Simulation summary

| Crystal | Space group | Case | Functional | Volume [Å³ per atom] | experimental value |
|---|---|---|---|---|---|
| Al2Au | I4/mcm | +1.5% biaxial strain in the (110) plane | PET-OMAD-S (machine-learned potential) | 17.3 | unstrained Al2Au (Fm-3m): volume = 18.00 Å³/atom (diffraction) |